Computed values

At the HSE06 hybrid DFT level, double perovskite Ba2FeMoO6 (remark: doubtful) shows a largest local spin magnetic moment μ_spin of 4.029 μB. Experimentally, it has an ordered moment of 4.1 μB (for Fe, give or take 0.1, at 10 K, by neutron diffraction, on a powder).